Computed values

Pb3S2Se in P-3m1, no. 164 by DFT (PBEsol) (remark: without LO-TO splitting) → ω_max(Γ) 228 cm^-1
CrGeO4 in Cmmm, no. 65 by SevenNet-l3i5 (machine-learned potential) → bulk elastic modulus 220 GPa
HgZnS2 in P3m1, +1.6% uniaxial strain along [0001], other dimensions held by PET-MAD-S 1.6 (machine-learned potential) (remark: without LO-TO splitting) → ω_max(Γ) 312 cm^-1
Al6Zr3Hf3C10 in P3m1, no. 156 by r2SCAN meta-GGA → theoretical energy band gap 0.0 eV
Eu6O4Cl3Br in Pmn21 by PBE+U → lattice parameter a 6.116 Å, unit-cell edge length b 11.74 Å, lattice parameter c 10.20 Å
Cd8Se2Te3S3 in Pm, no. 6 by DFT (PBE) → density 5.208 g/cm3, avg. NN distance rNN 2.659 Å, lattice parameter a 7.653 Å, unit-cell edge length b 4.433 Å, lattice parameter c 14.67 Å, lattice angle β of the conventional cell 100.2 degrees
GaIn5As6 in P-4m2, no. 115, at 1.5 GPa by r2SCAN meta-GGA (remark: doubtful: the pseudopotential, basis or grid may have caused an error; without LO-TO splitting) → ω_max(Γ) 251 cm^-1
Cr2O3 in R-3c, no. 167, -2% biaxial strain in the (10-10) plane by r2SCAN meta-GGA → volume 9 A^3/atom [experiment: unstrained Cr2O3 (R-3c): volume = 9.64 Å³/atom (diffraction)]
TiZrMg2O6 in Fm-3m, no. 225 by SevenNet-l3i5 (machine-learned potential) → lowest zone-center optical phonon frequency (negative if imaginary) -299.3 cm^-1
SrH4O3 in Pmc21, no. 26 by GLLB-SC → theoretical energy band gap 8.4 eV
SnSrSe3 in P63/mmc, no. 194 by rSCAN → theoretical energy band gap 0.0 eV
L12 Ni3Ge by DFT (PBE) (remark: doubtful) → density of states within about 0.2 eV of the Fermi energy 0.496 states/eV per atom
Al2InSb3 in P3m1, no. 156 by MACE-MPA-0+D3(BJ) (machine-learned potential) → volume 31 A^3/atom
Au2Li in P-3m1, no. 164, +1.2% biaxial strain in the (0001) plane by SevenNet-l3i5 (machine-learned potential) → energy difference ΔE with respect to the unstrained lattice 3.421 meV atom⁻¹, mean biaxial stress (tension positive) 2.606 GPa
Bi2SeS2, sheet by PBE+D3 → ionization potential 5.1 eV
PtAl4 in Ccce by DFT (PBEsol) (remark: without LO-TO splitting) → ω_max(Γ) 366 cm^-1